Simulation summary

## orthorhombic perovskite AgNbO3 (Pbcm)
DFT-PBE results
volume per atom: 12.6 Å³ per atom
measured: volume = 12.15 Å³/atom (292 K, diffraction)

## C15 CaAl2 (Fd-3m)
PET-OMATPES (a learned potential that was trained on r²SCAN), at its own relaxed structure and not DFT's results
E_form: -0.35 eV per atom
measured: formation enthalpy = -100 kJ/mol, or -0.346 eV/atom

## Ge
DFT-r2SCAN results
bulk modulus K: 72 GPa
measured: bulk modulus = 76.8 GPa

## LuCoC2 (Amm2)
HSEsol results
Co spin moment: 0.00 Bohr magnetons

## Heusler Co2TiAl
RPBE results
volume per atom: 12.7 Å³ per atom

## scheelite-type BaMoO4
revPBE+D3 results
high-frequency dielectric constant: 3.50

## pyrite-type ZnS2, on the r2SCAN structure
G0W0 and the Wannier-Mott model, for the lowest exciton, which may be dark or indirect results
remark: estimated for the indirect exciton, with the direct one at 3.03 eV, and with the binding by the Wannier–Mott model
calculated optical band gap: 2.64 eV
measured: band gap = 2.7 eV

## gamma'-MoC (P63/mmc)
vdW-DF2 results
E_form: 0.22 eV per atom
measured: MoC (phase not stated): formation enthalpy = -2 kcal/mol, or -0.0434 eV/atom (298 K)